First-principles data

formula, space group, system, method, remark, result, experiment
Ga7As5Sb2, Imm2, "neutral antisite Sb on the As sublattice (site 3 of 3), 28 atoms/cell", r²SCAN+D3(BJ)-ATM, -, theoretical largest Eg near the Fermi energy 0.431 eV; theoretical highest occupied to lowest unoccupied eigenvalue gap 0.431 eV, -
magnesium hexafluorotitanate, R-3, "substitutional Sb on the Ti site, substitution level 1/4", HSE06 hybrid DFT, -, theoretical largest Eg near the Fermi energy 4.394 eV; theoretical highest occupied to lowest unoccupied eigenvalue gap 1.633 eV; total magnetic moment per cell 1 Bohr magnetons; maximum spin magnetic moment on a single atom 0.252 Bohr magnetons, -
ordered In0.25Ga0.75N, R3m, -, HSE06 hybrid DFT, -, theoretical largest Eg near the Fermi energy 1.726 eV; theoretical highest occupied to lowest unoccupied eigenvalue gap 1.726 eV, "In0.25Ga0.75N (alloy, P63mc): band gap 2.55 eV (film, 105 nm, 295 K, optical transmission)"
Ga2Al3P3Sb2, Imm2, -, DFT (PBEsol), doubtful: it relaxed to a cell whose proportions differ from the given one's by over 8%, theoretical largest Eg near the Fermi energy 0.763 eV; theoretical highest occupied to lowest unoccupied eigenvalue gap 0.763 eV, -
indium gallium aluminum nitride (In6GaAlN8), Pm, -, r²SCAN+rVV10, -, theoretical largest Eg near the Fermi energy 0.410 eV; theoretical highest occupied to lowest unoccupied eigenvalue gap 0.410 eV, -
strontium gallium oxide (SrGa4O7), Pmn21, -, DFT (PBEsol), -, theoretical largest Eg near the Fermi energy 2.657 eV; theoretical highest occupied to lowest unoccupied eigenvalue gap 2.657 eV, -
y-YDS, -, -, SOGGA11-X, -, theoretical largest Eg near the Fermi energy 9.081 eV; theoretical highest occupied to lowest unoccupied eigenvalue gap 9.081 eV, -
barium strontium indium arsenide (Ba2SrIn2As4), P-1, -, DD-PBE0, -, theoretical largest Eg near the Fermi energy 0.588 eV; theoretical highest occupied to lowest unoccupied eigenvalue gap 0.588 eV, -
CuPN2, I-42d, -, HSE06 hybrid DFT, -, theoretical largest Eg near the Fermi energy 3.293 eV; theoretical highest occupied to lowest unoccupied eigenvalue gap 3.293 eV, -
BaUSi2O8, Cmcm, "neutral O vacancy (site 3 of 5), 24 atoms/cell", DD-r²SCANH, doubtful, theoretical largest Eg near the Fermi energy 2.960 eV, -
K2RuF2Cl4, C2/m, "neutral interstitial H atom, 36 atoms/cell", HSE06 hybrid DFT, -, theoretical largest Eg near the Fermi energy 1.727 eV; theoretical highest occupied to lowest unoccupied eigenvalue gap 1.727 eV; total magnetic moment per cell 9 Bohr magnetons; maximum spin magnetic moment on a single atom 1.385 Bohr magnetons, -
Ge7S2Te5, Cm, -, DD-RSH-CAM+SOC, -, theoretical largest Eg near the Fermi energy 0.598 eV; theoretical highest occupied to lowest unoccupied eigenvalue gap 0.598 eV, -
AgAlGeS4, I-4, -, HSE06 hybrid DFT, -, theoretical largest Eg near the Fermi energy 3.365 eV; theoretical highest occupied to lowest unoccupied eigenvalue gap 3.365 eV, -
Ga8P7As, P3m1, "neutral P vacancy (site 6 of 7), 48-atom cell", sX-LDA, doubtful, theoretical largest Eg near the Fermi energy 0.320 eV, -
barium strontium oxide (BaSr2O3), Immm, -, DD-r²SCANH, -, theoretical largest Eg near the Fermi energy 5.100 eV; theoretical highest occupied to lowest unoccupied eigenvalue gap 5.100 eV, -
SnGe7Si4, Pm, -, HSE06 hybrid DFT, -, theoretical largest Eg near the Fermi energy 0.654 eV; theoretical highest occupied to lowest unoccupied eigenvalue gap 0.654 eV, -